{"compound": "Ba3Sr3Ir3Al2Ga", "space_group": "Cm", "system": "+0.8% uniaxial strain along [010]", "method": "r2SCAN meta-GGA", "unit-cell edge length a [Å]": 7.460, "unit-cell parameter b [Å]": 13.09, "c-axis length [Å]": 9.017, "mass density [g/cm³]": 5.405, "mean nearest-neighbor separation [Å]": 2.890, "shortest center-to-vertex distance in the Al coordination polyhedron [Å]": 2.485}
{"compound": "delafossite AgAlO2", "space_group": "R-3m, no. 166", "method": "HSE06 hybrid DFT", "unit-cell edge length a [Å]": 2.889, "c-axis length [Å]": 18.33, "mass density [g/cm³]": 6.273, "mean nearest-neighbor separation [Å]": 1.966, "shortest center-to-vertex distance in the Al coordination polyhedron [Å]": 1.921, "longest Al–neighbour distance in the first coordination sphere [Å]": 1.921, "experiment": "a = 2.89, c = 18.27 Å (3-layer polytype, powder)"}
{"compound": "Ru3Si", "space_group": "Fm-3m, no. 225", "method": "DFT (PBEsol)", "unit-cell edge length a [Å]": 5.963, "mass density [g/cm³]": 10.38, "mean nearest-neighbor separation [Å]": 2.582}
{"compound": "Ta6PdPt", "space_group": "Pm-3, no. 200", "system": "uniaxial [111] strain of -1.6%", "method": "r2SCAN meta-GGA", "unit-cell edge length a [Å]": 5.161, "mass density [g/cm³]": 16.76, "mean nearest-neighbor separation [Å]": 2.650, "shortest center-to-vertex distance in the Pt coordination polyhedron [Å]": 2.871, "longest Pt–neighbour distance in the first coordination sphere [Å]": 2.898, "average strain perpendicular to the loading direction [%]": 0.563}
{"compound": "GaAlAs2", "space_group": "P3m1, no. 156", "method": "HSE06 hybrid DFT", "unit-cell edge length a [Å]": 4.008, "c-axis length [Å]": 19.79, "mass density [g/cm³]": 4.462, "mean nearest-neighbor separation [Å]": 2.458}
{"compound": "MnAuZn6", "space_group": "P4/mmm, no. 123", "system": "(001)-layered antiferromagnetic order", "method": "DFT (PBEsol)", "unit-cell edge length a [Å]": 3.878, "c-axis length [Å]": 7.412, "mass density [g/cm³]": 9.594, "mean nearest-neighbor separation [Å]": 2.656}
{"compound": "AuScBrI3", "space_group": "P1, no. 1", "method": "r2SCAN+rVV10", "unit-cell edge length a [Å]": 5.887, "unit-cell parameter b [Å]": 6.470, "c-axis length [Å]": 7.353, "mass density [g/cm³]": 5.070, "mean nearest-neighbor separation [Å]": 2.552}
{"compound": "Ag2Ta2Se5S", "space_group": "Cm", "system": "-1% uniaxial strain along [010]", "method": "r2SCAN meta-GGA", "unit-cell edge length a [Å]": 14.77, "unit-cell parameter b [Å]": 3.481, "c-axis length [Å]": 8.120, "mass density [g/cm³]": 7.992, "mean nearest-neighbor separation [Å]": 2.581, "shortest center-to-vertex distance in the S coordination polyhedron [Å]": 2.535}
{"compound": "Ta2MoWSi2C6", "space_group": "Cm, no. 8", "system": "-1.2% isotropic strain within the (001) plane", "method": "r2SCAN meta-GGA", "unit-cell edge length a [Å]": 17.56, "unit-cell parameter b [Å]": 3.147, "c-axis length [Å]": 5.544, "mass density [g/cm³]": 8.725, "mean nearest-neighbor separation [Å]": 1.969, "shortest center-to-vertex distance in the Mo coordination polyhedron [Å]": 2.022}
{"compound": "Hf3ZrPd4Ge4", "space_group": "Pm, no. 6", "system": "+0.5% isotropic strain within the (001) plane", "method": "r2SCAN meta-GGA", "unit-cell edge length a [Å]": 6.698, "unit-cell parameter b [Å]": 3.959, "c-axis length [Å]": 7.675, "mass density [g/cm³]": 10.96, "mean nearest-neighbor separation [Å]": 2.610, "shortest center-to-vertex distance in the Hf coordination polyhedron [Å]": 2.762}
{"compound": "VMo8", "space_group": "I4/mmm, no. 139", "system": "+2.4% isotropic strain within the (001) plane", "method": "r2SCAN meta-GGA", "unit-cell edge length a [Å]": 9.618, "c-axis length [Å]": 3.086, "mass density [g/cm³]": 9.522, "mean nearest-neighbor separation [Å]": 2.731, "shortest center-to-vertex distance in the V coordination polyhedron [Å]": 2.729, "longest V–neighbour distance in the first coordination sphere [Å]": 2.729}
{"compound": "Sr2Pd4As3", "space_group": "I-4m2, no. 119", "system": "6 GPa", "method": "r2SCAN meta-GGA", "unit-cell edge length a [Å]": 4.250, "c-axis length [Å]": 19.65, "mass density [g/cm³]": 7.728, "mean nearest-neighbor separation [Å]": 2.608, "shortest center-to-vertex distance in the As coordination polyhedron [Å]": 2.371, "longest As–neighbour distance in the first coordination sphere [Å]": 2.871}
{"compound": "HfWCSi", "space_group": "R3m, no. 160", "system": "10 GPa", "method": "r2SCAN meta-GGA", "unit-cell edge length a [Å]": 3.193, "c-axis length [Å]": 18.49, "mass density [g/cm³]": 12.28, "mean nearest-neighbor separation [Å]": 2.263, "shortest center-to-vertex distance in the Hf coordination polyhedron [Å]": 2.221, "longest Hf–neighbour distance in the first coordination sphere [Å]": 2.221}
{"compound": "LuSeO3F", "space_group": "P-1, no. 2", "system": "-1.5% isotropic strain within the (001) plane", "method": "r2SCAN meta-GGA", "unit-cell edge length a [Å]": 4.226, "unit-cell parameter b [Å]": 6.352, "c-axis length [Å]": 6.822, "mass density [g/cm³]": 5.912, "mean nearest-neighbor separation [Å]": 1.846, "shortest center-to-vertex distance in the O coordination polyhedron [Å]": 1.676, "experiment": "LuSeO3F (P-1): a = 6.449, b = 6.844, c = 4.28 Å (on the paper's own axes)"}
{"compound": "La2RhAl4Ge2", "space_group": "I4/mmm, no. 139", "method": "r2SCAN meta-GGA", "unit-cell edge length a [Å]": 4.305, "c-axis length [Å]": 20.29, "mass density [g/cm³]": 5.598, "mean nearest-neighbor separation [Å]": 2.720}
{"compound": "Ru4CoAu4", "space_group": "I4/mmm, no. 139", "method": "DFT (PBEsol)", "unit-cell edge length a [Å]": 8.350, "c-axis length [Å]": 3.806, "mass density [g/cm³]": 15.66, "mean nearest-neighbor separation [Å]": 2.637, "shortest center-to-vertex distance in the Co coordination polyhedron [Å]": 2.720, "longest Co–neighbour distance in the first coordination sphere [Å]": 2.908}